Simulation summary

lanthanum zinc carbide LaZnC (space group No. 12), compare: mixture; RPBE; volume calculated with the RPBE functional: 21.21 Å3/atom; formation energy computed using the RPBE functional: -0.246 eV atom⁻¹; maximum local magnetic moment (RPBE): 0.00 Bohr magnetons
scandium selenide Sc5Se6 (space group No. 12), compare: mixture; RPBE; volume calculated with the RPBE functional: 22.69 Å3/atom; formation energy computed using the RPBE functional: -1.613 eV atom⁻¹
kotulskite (PdTe), compare: mixture; RPBE; volume calculated with the RPBE functional: 22.65 Å3/atom; formation energy computed using the RPBE functional: -0.315 eV atom⁻¹ [experiment: volume 21.17 Å³/atom (diffraction), formation enthalpy -0.195 eV/atom (298 K)]
CuAsSe (space group No. 62), compare: mixture; RPBE; volume calculated with the RPBE functional: 23.05 Å3/atom; formation energy computed using the RPBE functional: -0.088 eV atom⁻¹ [experiment: CuAsSe (Pbcn): volume 21.29 Å³/atom (diffraction)]
ordered Hf0.875Ti0.125O2 (space group No. 225), compare: mixture; RPBE; volume calculated with the RPBE functional: 11.08 Å3/atom; formation energy computed using the RPBE functional: -3.072 eV atom⁻¹
titanium tin oxide TiSn2O4 (space group No. 135), compare: mixture; RPBE; volume calculated with the RPBE functional: 16.55 Å3/atom; formation energy computed using the RPBE functional: -1.886 eV atom⁻¹
AlGeO3 (space group No. 162), compare: mixture; RPBE; volume calculated with the RPBE functional: 12.35 Å3/atom; formation energy computed using the RPBE functional: -2.066 eV atom⁻¹
intermetallic CeCu2In (space group No. 225), compare: mixture; RPBE; volume calculated with the RPBE functional: 20.04 Å3/atom; formation energy computed using the RPBE functional: -0.261 eV atom⁻¹; maximum local magnetic moment (RPBE): 0.54 Bohr magnetons [experiment: volume 19.57 Å³/atom (diffraction)]
titanium rhodium tin antimonide Ti4Rh4SnSb3 (space group No. 215), compare: mixture; RPBE; volume calculated with the RPBE functional: 19.79 Å3/atom; formation energy computed using the RPBE functional: -0.737 eV atom⁻¹
L12 TiAl3 (space group Pm-3m), compare: structure; RPBE; volume calculated with the RPBE functional: 16.11 Å3/atom; formation energy computed using the RPBE functional: -0.360 eV atom⁻¹ [experiment: TiAl3 (I4/mmm): formation enthalpy -148 kJ/mol (at 298 K, by direct reaction calorimetry)]
Hf5NiSn3 (space group P63/mcm), compare: mixture; RPBE; volume calculated with the RPBE functional: 21.11 Å3/atom; formation energy computed using the RPBE functional: -0.375 eV atom⁻¹
intermetallic Pa4Al3 (space group No. 191), compare: mixture; RPBE; volume calculated with the RPBE functional: 22.56 Å3/atom; formation energy computed using the RPBE functional: -0.205 eV atom⁻¹
intermetallic Nd4Mg3Co2 (space group No. 10), compare: elements; RPBE (remark: 4f levels left out); volume calculated with the RPBE functional: 26.67 Å3/atom; formation energy computed using the RPBE functional: -0.101 eV atom⁻¹
intermetallic MgTiRh (space group No. 129), compare: mixture; RPBE; volume calculated with the RPBE functional: 17.03 Å3/atom; formation energy computed using the RPBE functional: -0.557 eV atom⁻¹
copper indium oxide Cu2InO4 (space group No. 88), compare: mixture; RPBE; volume calculated with the RPBE functional: 11.12 Å3/atom; formation energy computed using the RPBE functional: -0.714 eV atom⁻¹; maximum local magnetic moment (RPBE): 0.36 Bohr magnetons
vanadium telluride VTe4 (space group No. 124), compare: elements; RPBE; volume calculated with the RPBE functional: 31.58 Å3/atom; formation energy computed using the RPBE functional: -0.144 eV atom⁻¹; maximum local magnetic moment (RPBE): 1.64 Bohr magnetons
intermetallic ZrIrZn (space group No. 63), compare: mixture; RPBE; volume calculated with the RPBE functional: 17.68 Å3/atom; formation energy computed using the RPBE functional: -0.724 eV atom⁻¹
fluorite-type NiSi2, compare: elements; RPBE; volume calculated with the RPBE functional: 13.71 Å3/atom; formation energy computed using the RPBE functional: -0.314 eV atom⁻¹ [experiment: volume 13.17 Å³/atom (diffraction), formation enthalpy -20.85 kcal/mol (298 K)]
intermetallic BaAu2Zn3 (space group No. 12), compare: structure; RPBE; volume calculated with the RPBE functional: 23.45 Å3/atom; formation energy computed using the RPBE functional: -0.424 eV atom⁻¹
vanadium selenide VSe5 (space group No. 63), compare: elements; RPBE; volume calculated with the RPBE functional: 32.34 Å3/atom; formation energy computed using the RPBE functional: -0.286 eV atom⁻¹; maximum local magnetic moment (RPBE): 1.09 Bohr magnetons
intermetallic SrCa2Ag (space group No. 63), compare: elements; RPBE; volume calculated with the RPBE functional: 38.95 Å3/atom; formation energy computed using the RPBE functional: -0.187 eV atom⁻¹; maximum local magnetic moment (RPBE): 0.00 Bohr magnetons
hafnium cobalt silicide Hf3Co2Si3 (space group No. 63), compare: mixture; RPBE; volume calculated with the RPBE functional: 15.53 Å3/atom; formation energy computed using the RPBE functional: -0.802 eV atom⁻¹; maximum local magnetic moment (RPBE): 0.00 Bohr magnetons
ZnMoN2 (space group P63mc), compare: mixture; RPBE; volume calculated with the RPBE functional: 10.91 Å3/atom; formation energy computed using the RPBE functional: -0.126 eV atom⁻¹
Hf5Si3 (space group P63/mcm), compare: mixture; RPBE; volume calculated with the RPBE functional: 18.93 Å3/atom; formation energy computed using the RPBE functional: -0.714 eV atom⁻¹ [experiment: formation enthalpy -559 kJ/mol (298 K)]
intermetallic Cu7Ag (space group No. 225), compare: elements; RPBE; volume calculated with the RPBE functional: 13.22 Å3/atom; formation energy computed using the RPBE functional: 0.057 eV atom⁻¹
niobium nitride Nb4N5 (space group No. 87), compare: elements; RPBE; volume calculated with the RPBE functional: 11.49 Å3/atom; formation energy computed using the RPBE functional: -0.875 eV atom⁻¹ [experiment: volume 11.28 Å³/atom (diffraction)]
Zr4CN3 (space group No. 166), compare: mixture; RPBE; volume calculated with the RPBE functional: 12.57 Å3/atom; formation energy computed using the RPBE functional: -1.389 eV atom⁻¹
Ti3B3N (space group No. 63), compare: mixture; RPBE; volume calculated with the RPBE functional: 9.67 Å3/atom; formation energy computed using the RPBE functional: -1.127 eV atom⁻¹
rock-salt ZrN (space group Fm-3m), compare: structure; RPBE; volume calculated with the RPBE functional: 12.31 Å3/atom; formation energy computed using the RPBE functional: -1.546 eV atom⁻¹ [experiment: volume 11.99 Å³/atom (diffraction), formation enthalpy -87 kcal/mol, or -1.89 eV/atom (298 K)]
Cu2GeTe3 (space group No. 44), compare: mixture; RPBE; volume calculated with the RPBE functional: 28.75 Å3/atom; formation energy computed using the RPBE functional: -0.103 eV atom⁻¹ [experiment: Cu2GeTe3 (phase not stated): formation enthalpy -92 kJ/mol (298 K, EMF)]
intermetallic TiTaRu2 (space group No. 225), compare: mixture; RPBE; volume calculated with the RPBE functional: 15.59 Å3/atom; formation energy computed using the RPBE functional: -0.539 eV atom⁻¹
Ra2Mg16Ga (space group R3m), compare: mixture; RPBE; volume calculated with the RPBE functional: 27.85 Å3/atom; formation energy computed using the RPBE functional: -0.042 eV atom⁻¹